Calculated properties

monoclinic AsNa6PS8 [Pm, No. 6], -1% uniaxial deformation along [001] | PBEsol+D3(BJ) | calculated smallest direct gap: 2.213 eV
tetragonal GeSi [P-4m2, No. 115] | PBEsol | calculated smallest direct gap: 0.409 eV
alpha-AgGaO2, +1.6% strain along the [0001] axis, no transverse cell relaxation | HSE06 | calculated smallest direct gap: 3.203 eV | energy relative to the unstrained cell: 3.917 meV/atom | uniaxial stress, positive in tension: 6.629 GPa [measured: unstrained AgGaO2 (β, Pna21): band gap 2.1 eV]
BeCdSeTe [P3m1] | GW (G₀W₀@r²SCAN) | calculated smallest direct gap: 2.512 eV
ZnAl2O4 spinel [Fd-3m], +3.6% biaxial strain in the (111) plane | r2SCAN | calculated smallest direct gap: 4.037 eV
beta-O2Pb, biaxially strained by +3% in the (001) plane | HSE06 | calculated smallest direct gap: 0.389 eV | median energy of the optical transitions: 5.339 eV
Al6NP4As [P3m1] | sX-LDA | calculated smallest direct gap: 0.553 eV
monoclinic Al4As4Ga3In3P6 [Cm, No. 8] | HSE06 | calculated smallest direct gap: 1.791 eV
InSe [I4/mmm], +1% biaxial strain in the (001) plane | HSE06 (remark: doubtful) | calculated smallest direct gap: 1.576 eV [measured: unstrained InSe (rhombohedral, R3m): smallest direct gap 1.35 eV]
orthorhombic C6H9FO4 [P212121, No. 19], 2 GPa | GW (G₀W₀@r²SCAN) | calculated smallest direct gap: 7.808 eV
trigonal Pt2S2Se4Sn [P3m1, No. 156] | SOGGA11 (remark: doubtful: the gap is so narrow that the bands may be crossed or inverted) | calculated smallest direct gap: 0.904 eV
InSc3N4 [R3m], +1.2% biaxial strain in the (0001) plane | GW (G₀W₀@r²SCAN) | calculated smallest direct gap: 2.627 eV
anatase-type O2Sn, with the lattice vectors of ZrO2 | optB88-vdW | calculated smallest direct gap: 1.059 eV [measured: unstrained O2Sn (tetragonal, P42/mnm): band gap 3.6 eV]
CdS [P63mc], started as P63mc | PBEsol (remark: doubtful) | calculated smallest direct gap: 1.046 eV [measured: CdS (sphalerite, F-43m): band gap 2.42 eV (298 K)]
orthorhombic CuLi2S2Se2Ta [Fmm2, No. 42] | HSE06 | calculated smallest direct gap: 2.635 eV
α-O7V2Zn2, 3 GPa | HSE06 | calculated smallest direct gap: 3.997 eV
triclinic C4H5NO4S [P-1, No. 2] | HSE06+D3(BJ) | calculated smallest direct gap: 4.802 eV
Cd4S2SeTe [P3m1], -2% uniaxial strain along [0001] | PBE0 | calculated smallest direct gap: 1.455 eV
tetragonal zinc tin oxide (ZnSnO3) [P4/mbm, No. 127] | r2SCAN | calculated smallest direct gap: 1.363 eV [measured: ZnSnO3 (R-3): band gap 3.7 eV (powder, optical absorption)]
monoclinic tantalum niobium oxide (Ta3NbO10) [Cm, No. 8] | DD-PBE0 | calculated smallest direct gap: 3.388 eV
triclinic AlAsSSe3 [P1, No. 1] | HSE06 | calculated smallest direct gap: 2.156 eV
rhombohedral As2S2Te [R3m, No. 160] | DD-r²SCANH | calculated smallest direct gap: 1.077 eV
orthorhombic rubidium sodium iodide (Rb4NaI5) [Immm, No. 71] | TPSSh | calculated smallest direct gap: 4.767 eV
orthorhombic C2N2S2Se [Pnma, No. 62], 1.5 GPa | HSE06+D3(BJ) | calculated smallest direct gap: 3.431 eV | hole mass (harmonic mean over directions): 1.722 m_e
trigonal Cd3F6S2Si [P-3m1, No. 164], with the lattice vectors of Hg3SiS2F6 | DD-r²SCANH | calculated smallest direct gap: 5.651 eV
monoclinic Cl2OSe [P21/m, No. 11], 2 GPa | HSE06+D3(BJ) | calculated smallest direct gap: 4.181 eV | median energy of the optical transitions: 6.979 eV
Ba2TiSnO6 [P4/mmm] | HSE06 | calculated smallest direct gap: 3.480 eV
orthorhombic Al4As4InN [Imm2, No. 44] | LDA | calculated smallest direct gap: 0.274 eV
tetragonal rubidium silver carbide (RbAgC2) [P42/mmc, No. 131] | HSE12s | calculated smallest direct gap: 3.809 eV | median energy of the optical transitions: 7.655 eV
rhombohedral potassium barium tin iodide (K2BaSnI6) [R3, No. 146], 4 GPa | SCAN0 | calculated smallest direct gap: 4.288 eV
rhombohedral Bi2Se3 [R-3m, No. 166], +3% uniaxial deformation along [1-100] | LDA | calculated smallest direct gap: 0.188 eV [measured: unstrained Bi2Se3 (quintuple-layer structure, R-3m): band gap 0.3 eV (ARPES)]
monoclinic C22H14N2 [P21/c, No. 14], 3 GPa | SCC-DFTB+LJ (tight binding) | calculated smallest direct gap: 2.460 eV